HSE06 hybrid DFT predicts that tetragonal Na₄Rb₂KCsTe₄ (No. 107) has a computed minimum direct energy gap of 2.792 eV. r2SCAN meta-GGA gives orthorhombic AlGaCu₂O₄ (No. 58) a computed minimum direct energy gap of 1.843 eV. evGW@r2SCAN predicts that orthorhombic GaIn₃P₂As₂ (No. 38) ([100]–[010] shear strain: +2.25%) has a computed minimum direct energy gap of 0.835 eV. r2SCANh+SOC predicts that CsICl2 (P63/mmc) (on the lattice of RbICl2) has a computed minimum direct energy gap of 3.104 eV. PBEsol+D3(BJ) gives zinc-blende BeS (pressurized to 3 GPa) a computed minimum direct energy gap of 5.788 eV. r2SCAN+D3(BJ) gives tetragonal CdCuAgSiSe₄ (No. 82) (ε_[110] = +1.2%, uniaxial) a computed minimum direct energy gap of 0.671 eV. DD-RSH-CAM gives monoclinic AgNaO₂ (No. 12) a computed minimum direct energy gap of 3.889 eV. r2SCAN meta-GGA gives triclinic Sn₄Zn₃MgAs₈ (No. 1) a computed minimum direct energy gap of 0.446 eV. DFT-LDA gives monoclinic InCl₂Br (No. 12) a computed minimum direct energy gap of 3.003 eV. DFT (PBEsol) predicts that Ra3SrO4 (Cmmm) has a computed minimum direct energy gap of 1.636 eV. evGW0@PBEsol predicts that ZnIn2SiN4 (I-42m) has a computed minimum direct energy gap of 2.179 eV. GW (G₀W₀@r2SCAN) predicts that SrLiSb (P-6m2) has a computed minimum direct energy gap of 1.870 eV. PBE0 predicts that ZrSSe (P3m1) has a computed minimum direct energy gap of 2.746 eV. HSE06 hybrid DFT gives monoclinic VCa₃O₄ (No. 13) a computed minimum direct energy gap of 3.334 eV and a maximum atom-resolved spin moment of 2.426 μB. GW (G₀W₀@PBE) gives cubic BaF2 (Fm-3m) a computed minimum direct energy gap of 9.840 eV. Measurements on it find a smallest direct gap of 11.0 eV (far-UV reflectance). HSE06 hybrid DFT gives tetragonal ordered Cd₀.₇₅Zn₀.₂₅Se (No. 121) a computed minimum direct energy gap of 1.624 eV.